Task: estimate the HSE06 result for MgCdTe2 in P-4m2.
Answer: calculated min. direct gap 2.37 eV, calculated electronic band gap E_g with SOC included 2.08 eV and calculated direct gap E_g,dir with spin-orbit coupling included 2.08 eV

Task: estimate the HSE06 result for BaGa2O4 in C2.
Answer: calculated min. direct gap 4.77 eV and calculated electronic band gap E_g with SOC included 4.76 eV

Q: What does HSE06 give for Rb5EuMo4O16 in P2/m?
A: The calculated min. direct gap is 3.06 eV.

Task: estimate the r²SCAN+rVV10 result for C2H12BI3N2 in P21/m.
Answer: calculated min. direct gap 1.47 eV and calculated electronic band gap E_g with SOC included 1.35 eV

Task: estimate the HSE06 result for GaInF4 in C2/m.
Answer: calculated min. direct gap 3.55 eV and calculated electronic band gap E_g with SOC included 3.30 eV

Task: estimate the HSE06 result for Cu2LuO4 in I41/a.
Answer: calculated min. direct gap 1.89 eV

Task: estimate the HSE06 result for Na4LiVCl8 in Cmmm.
Answer: calculated min. direct gap 3.06 eV

Task: estimate the HSE06 result for Pu2PaTl2S6 in C2/m.
Answer: calculated min. direct gap 2.06 eV

Q: What does HSE06 give for MnV2O6 in C2/m?
A: The calculated min. direct gap is 2.58 eV.
Experiment gives it a smallest direct gap of 1.44 eV (powder, diffuse reflectance).

Task: estimate the HSE06 result for α′-CaB2H8 in I-42d.
Answer: calculated min. direct gap 6.63 eV and calculated electronic band gap E_g with SOC included 6.63 eV

Task: estimate the r²SCAN result for RhSbAs in P21/c.
Answer: calculated min. direct gap 0.50 eV and calculated electronic band gap E_g with SOC included 0.38 eV
In experiments on it, the band gap is 0.4 eV (ceramic, 300 to 500 K, approximate thermal gap, sintered sample, resistivity vs temperature).

Task: estimate the HSE06 result for PuPaBr6 in C2/m.
Answer: calculated min. direct gap 0.73 eV

Task: estimate the HSE06 result for InPbTlBr6 in P-31c.
Answer: calculated min. direct gap 3.25 eV, calculated electronic band gap E_g with SOC included 3.00 eV and calculated direct gap E_g,dir with spin-orbit coupling included 3.18 eV

Q: What does HSE06 give for TaSr5N5 in Pbcm?
A: The calculated min. direct gap is 2.11 eV, the calculated electronic band gap E_g with SOC included is 2.06 eV and the calculated direct gap E_g,dir with spin-orbit coupling included is 2.11 eV.

Q: What does HSE06 give for RhGd2LiO6 in P21/c?
A: The calculated min. direct gap is 1.26 eV.

Q: What does HSE06 give for MoPb2RbF8 in P2/m?
A: The calculated min. direct gap is 3.49 eV.

Task: estimate the HSE06 result for Li2ThBr6 in P-31m.
Answer: calculated min. direct gap 5.44 eV, calculated electronic band gap E_g with SOC included 5.19 eV and calculated direct gap E_g,dir with spin-orbit coupling included 5.35 eV

Q: What does HSE06 give for GaGdRb2Si4O12 in C2/c?
A: The calculated min. direct gap is 5.90 eV.

Q: What does HSE06 give for Mo2La2O7 in I41/a?
A: The calculated min. direct gap is 1.35 eV.

Q: What does HSE06 give for C8H15N3O2S in P-1?
A: The calculated min. direct gap is 4.18 eV and the calculated electronic band gap E_g with SOC included is 4.15 eV.

Task: estimate the HSE06 result for Ca(N2H4)2(BH4)2 in C2/m.
Answer: calculated min. direct gap 7.32 eV and calculated electronic band gap E_g with SOC included 7.24 eV

Task: estimate the HSE06 result for VAl2Br8 in C2/m.
Answer: calculated min. direct gap 4.15 eV

Task: estimate the HSE06 result for C4H8N16O2 in P-1.
Answer: calculated min. direct gap 2.47 eV and calculated electronic band gap E_g with SOC included 2.47 eV

Task: estimate the HSE06 result for GeAs2Te4 in R-3m.
Answer: calculated min. direct gap 0.67 eV, calculated electronic band gap E_g with SOC included 0.26 eV and calculated direct gap E_g,dir with spin-orbit coupling included 0.42 eV

Task: estimate the HSE06 result for NbTlF6 in R-3.
Answer: calculated min. direct gap 5.32 eV, calculated electronic band gap E_g with SOC included 5.28 eV and calculated direct gap E_g,dir with spin-orbit coupling included 5.28 eV

Q: What does HSE06 give for RbIF4 in C2/c?
A: The calculated min. direct gap is 4.82 eV, the calculated electronic band gap E_g with SOC included is 4.60 eV and the calculated direct gap E_g,dir with spin-orbit coupling included is 4.74 eV.

Q: What does HSE06 give for Mn6SrO11 in Cmc21?
A: The calculated min. direct gap is 1.65 eV.

Q: What does HSE06 give for BiYO2S in P21/m?
A: The calculated min. direct gap is 3.58 eV, the calculated electronic band gap E_g with SOC included is 2.72 eV and the calculated direct gap E_g,dir with spin-orbit coupling included is 3.10 eV.

Q: What does HSE06 give for spinel Ti2MgS4?
A: The calculated min. direct gap is 1.16 eV.

Task: estimate the r²SCAN+rVV10 result for AlZn2NaSe4 in I-42m.
Answer: calculated min. direct gap 2.15 eV

Task: estimate the HSE06 result for V3RbO8 in P21/m.
Answer: calculated min. direct gap 3.61 eV and calculated electronic band gap E_g with SOC included 3.46 eV

Task: estimate the HSE06 result for BiMnK in P4/nmm.
Answer: calculated min. direct gap 1.20 eV